First-principles data

Compound, Symmetry, Case, measured, Theory, Lattice constant a [Å], Lattice constant c [Å]
BaAlGe, P-6m2, under +2.25% of biaxial strain in the (0001) plane (on the ordered crystal's own axes), "unstrained BaAlGe (P-6m2): a = 4.351, c = 5.14 Å (experimental lattice constant quoted from Evans et al.)", DFT (PBE), 4.482, 5.108